Computed values

rhombohedral GeI3 (space group R-3) | evGW0@r2SCAN | theoretical electronic band gap 4.18 eV
tetragonal ordered YTa0.5Nb0.5Sn (space group P-4m2), shear strain of +1.5% between the [110] and [001] directions | MVS | theoretical electronic band gap 0.00 eV
Cs2LuScTe4 (space group R-3m) | vdW-DF-cx | theoretical electronic band gap 1.02 eV
tetragonal ordered Mg2Sc3Hf0.5Zr0.5 (space group I4/mmm), +2% biaxial (001) strain at constant perpendicular cell length | HISS | theoretical electronic band gap 0.00 eV
hexagonal W3ZrHf2N6 (space group P-62m) | HSEsol | theoretical electronic band gap 0.00 eV
monoclinic FeInNa2O4 (space group P2/m) | PBEsol | theoretical electronic band gap 0.54 eV
monoclinic SiH2Br2 (space group C2/c), at 6 gigapascals | HISS | theoretical electronic band gap 6.28 eV
rhombohedral CdZnCaSeO6 (space group R3) | B3PW91 (remark: doubtful: the cells may differ in a second way, such as a distortion that only some of them made, so their differences needn't come from the stated change) | theoretical electronic band gap 3.72 eV
Cu2InBi2 (space group P21/m) | PBEsol | theoretical electronic band gap 0.00 eV
tetragonal W2LaSiGeC (space group P4mm) | PBEsol | theoretical electronic band gap 0.00 eV
orthorhombic BiLa2Te (space group Cmme), under biaxial strain of +0.75% in the (001) plane | r2SCAN+SOC | theoretical electronic band gap 0.00 eV
tetragonal W7Nb (space group P4/mmm), at 16 gigapascals | HSE06 | theoretical electronic band gap 0.00 eV
orthorhombic CoZrHf2 (space group Cmc2_1) | HSE06 | theoretical electronic band gap 0.00 eV
cubic Zn2Pu (space group Fd-3m) | HSE06 | theoretical electronic band gap 0.00 eV
ScV2 (space group P6/mmm), +3% biaxial strain in the (0001) plane, other dimensions held | r2SCAN | theoretical electronic band gap 0.00 eV
hexagonal GaMo4GeC2 (space group P-6m2) | TM | theoretical electronic band gap 0.00 eV
cubic AlFe3 (space group Fm-3m), under uniaxial strain of -3.6% in the [111] direction, other dimensions fixed | LDA | theoretical electronic band gap 0.00 eV [observed: unstrained AlFe3 (Fm-3m): band gap 0 eV (metallic, no gap)]
hexagonal Cs3Cl2Br (space group P-6m2), -0.8% uniaxial strain parallel to [0001] | PBEsol | theoretical electronic band gap 4.49 eV
rhombohedral CrPbZnMgO6 (space group R3) | PBEsol+DMFT | theoretical electronic band gap 0.32 eV
monoclinic C5H5ClIP (space group P2_1/m) | DD-r2SCANH | theoretical electronic band gap 5.11 eV
AuCu3-type In3Tm | HSE06 | theoretical electronic band gap 0.00 eV [observed: band gap 0 eV (metallic, no gap)]
orthorhombic Al5Ni6Ge (space group Cmmm) | PBEsol+DMFT | theoretical electronic band gap 0.00 eV
rhombohedral ordered Al0.25Ga0.75P0.5As0.5 (space group R3m) | HSE06 | theoretical electronic band gap 1.98 eV
hexagonal CoRuW (space group P6_3/mmc) | LDA | theoretical electronic band gap 0.00 eV